Q: What does PET-MAD-S 1.6 (machine-learned potential) give for rhombohedral HgSe in R3m?
A: The C44 is 10.59 GPa, the polycrystalline Poisson's ratio ν (Hill average) is 0.374, the longitudinal sound velocity vl (polycrystalline) is 2.850 km s⁻¹, the transverse wave speed cT in a polycrystalline solid is 1.277 km s⁻¹ and the Debye temperature from elastic constants is 138.3 K.
As measured, HgSe (F-43m) has a Poisson's ratio of 0.361 (isotropic average of measured elastic constants) and a Debye temperature of 151 K.

Q: What does MACE-MPA-0+D3(BJ) (machine-learned potential) give for hexagonal Gd2O3 in P6_3/mmc?
A: The C44 is 46.49 GPa, the polycrystalline Poisson's ratio ν (Hill average) is 0.328, the longitudinal sound velocity vl (polycrystalline) is 4.973 km s⁻¹, the transverse wave speed cT in a polycrystalline solid is 2.515 km s⁻¹ and the Debye temperature from elastic constants is 333.8 K.
As measured, Gd2O3 (C2/m) has a Debye temperature of 362 K (polycrystal, from elastic constants, sonic resonance). As measured, Gd2O3 (cubic, Ia-3) has a Poisson's ratio of 0.276 (293 K).

Q: What does PET-OMat-S (machine-learned potential) give for rhombohedral C3Nb4P in R-3m?
A: The C44 is 116.1 GPa, the polycrystalline Poisson's ratio ν (Hill average) is 0.292, the longitudinal sound velocity vl (polycrystalline) is 7.341 km s⁻¹, the transverse wave speed cT in a polycrystalline solid is 3.980 km s⁻¹ and the Debye temperature from elastic constants is 566.9 K.

Q: What does PET-MAD-S 1.6 (machine-learned potential) give for rhombohedral Cu6F8Sr in R-3?
A: The C44 is 24.50 GPa, the polycrystalline Poisson's ratio ν (Hill average) is 0.406, the longitudinal sound velocity vl (polycrystalline) is 4.208 km s⁻¹, the transverse wave speed cT in a polycrystalline solid is 1.673 km s⁻¹ and the Debye temperature from elastic constants is 244.0 K.

Q: What does PET-OMat-S (machine-learned potential) give for Mo4Ru5Al in P4/mmm?
A: The C44 is 139.3 GPa, the polycrystalline Poisson's ratio ν (Hill average) is 0.320, the longitudinal sound velocity vl (polycrystalline) is 6.108 km s⁻¹, the transverse wave speed cT in a polycrystalline solid is 3.140 km s⁻¹ and the Debye temperature from elastic constants is 428.7 K.

Task: estimate the MACE-MPA-0 (machine-learned potential) result for rhombohedral CoPd2Sc4Zn in R-3m.
Answer: C44 35.50 GPa, polycrystalline Poisson's ratio ν (Hill average) 0.322, longitudinal sound velocity vl (polycrystalline) 4.743 km s⁻¹, transverse wave speed cT in a polycrystalline solid 2.429 km s⁻¹ and Debye temperature from elastic constants 311.7 K

Q: What does DFT-PBEsol give for cubic Fe in Fm-3m?
A: The C44 is 261.6 GPa, the longitudinal sound velocity vl (polycrystalline) is 7.655 km s⁻¹, the transverse wave speed cT in a polycrystalline solid is 4.487 km s⁻¹ and the Debye temperature from elastic constants is 689.7 K.
Measurements on Fe (Im-3m) find a longitudinal speed of sound of 5.85 km/s (293 K, isotropic solid), a transverse speed of sound of 3.25 km/s (298 K, isotropic average from elastic moduli) and a Debye temperature of 470 K (compiled low-temperature limit).

Q: What does MACE-MPA-0 (machine-learned potential) give for tetragonal Al2Cu4Ru in I4mm?
A: The C44 is 0.99 GPa and the polycrystalline Poisson's ratio ν (Hill average) is 0.458.

Q: What does DFT-HSE06 give for trigonal O6PPdSr in P312?
A: The C44 is 42.70 GPa, the polycrystalline Poisson's ratio ν (Hill average) is 0.306, the longitudinal sound velocity vl (polycrystalline) is 6.451 km s⁻¹, the transverse wave speed cT in a polycrystalline solid is 3.409 km s⁻¹ and the Debye temperature from elastic constants is 491.3 K.

Q: What does EAM (force field) give for tetragonal CoFeZr2 in P4/mmm?
A: The C44 is 83.47 GPa, the polycrystalline Poisson's ratio ν (Hill average) is 0.341, the longitudinal sound velocity vl (polycrystalline) is 5.126 km s⁻¹, the transverse wave speed cT in a polycrystalline solid is 2.520 km s⁻¹ and the Debye temperature from elastic constants is 335.4 K.

Task: estimate the PET-OMAD-S (machine-learned potential) result for Ta5W2 in I4/mmm.
Answer: C44 53.17 GPa, polycrystalline Poisson's ratio ν (Hill average) 0.382, longitudinal sound velocity vl (polycrystalline) 3.929 km s⁻¹, transverse wave speed cT in a polycrystalline solid 1.720 km s⁻¹ and Debye temperature from elastic constants 224.6 K

Q: What does MACE-MPA-0 (machine-learned potential) give for hexagonal Co4Cu3Pd in P-6m2?
A: The C44 is 52.37 GPa, the polycrystalline Poisson's ratio ν (Hill average) is 0.326, the longitudinal sound velocity vl (polycrystalline) is 5.209 km s⁻¹, the transverse wave speed cT in a polycrystalline solid is 2.647 km s⁻¹ and the Debye temperature from elastic constants is 386.2 K.